Simulation summary

At the r²SCAN level, SrBiCuS3 [Cmcm] shows a formation energy of -1.05 eV/atom.

According to HSE06, Ga3AsSe3 [Pmm2] has a calculated least direct gap of 1.50 eV and a calculated band gap with spin-orbit coupling of 1.47 eV. In the lab, Ga2.25As0.75Se2.25 (alloy, sphalerite, F-43m) shows a band gap of 1.7 eV (conductivity and Hall vs temperature).

At the r²SCANh level, TcB3O8 [P2_12_12_1] shows a calculated least direct gap of 3.84 eV, a density of 2.65 g/cm³ and an energy above competing phases of 33 meV/atom.

According to r²SCAN+rVV10, LaYS2F2 [P6_3mc] has a density of 4.29 g/cm³ and a cohesive energy of 6.11 eV/atom.

According to derived from HSE06, and from the study of self-trapping (r²SCAN, with the carrier's self-interaction removed), with any spin-orbit correction, Na4Ga3Ge3O12(OH) [R3c] has a calculated band gap, with any spin-orbit shift, less the depth of the self-trapped hole's level of 1.81 eV.

At the the study of adsorption in HSE06 (starting from r²SCAN's structures) level, the (010) facet of Sc2B3C [Cmcm] shows an adsorption energy of H by HSE06 of -1.23 eV, an adsorption energy of CO by HSE06 of -2.54 eV and an adsorption energy of H less that of CO by HSE06 of 1.31 eV.

At the r²SCAN level, BaRu2Ga5 [C2/m] shows a bulk modulus of 90 GPa.

At the r²SCAN+rVV10 level, silver [R-3m] shows a volume of 16.9 Å³/atom. In the lab, Ag (Fm-3m) shows a volume of 17.05 Å³/atom (293 K, diffraction).

According to r²SCAN, Au2AlGe3As [Pmma] has a magnetic moment of 0.00 μB/atom.

At the band alignment in G0W0 (on r²SCAN's bands) level, the (0001) facet of V2W2O11 [R-3m] shows an ionisation energy by G0W0 of 9.76 eV and an electron affinity by G0W0 at the most stable face of 7.03 eV.

According to r²SCAN, B4O3N2 [P31m] has a density of 2.20 g/cm³, an energy above competing phases of 24 meV/atom and a cohesive energy of 6.73 eV/atom.

At the r²SCAN+rVV10 level, In3Ga4O9(AsO4) [R-3] shows a magnetic moment of 0.00 μB/atom.

According to r²SCAN, the (103) facet of V32N3 [P2/m] has a surface energy of 2.89 J/m2.

At the HSE06 level, MgHf2N2Se2 [R-3m] shows a calculated band gap of 2.11 eV.

At the r²SCAN+rVV10 level, SrGa2Se4 [Cccm] shows a formation energy of -1.23 eV/atom.

According to r²SCAN+rVV10, Ac6WO12 [R-3] has a formation energy of -3.48 eV/atom.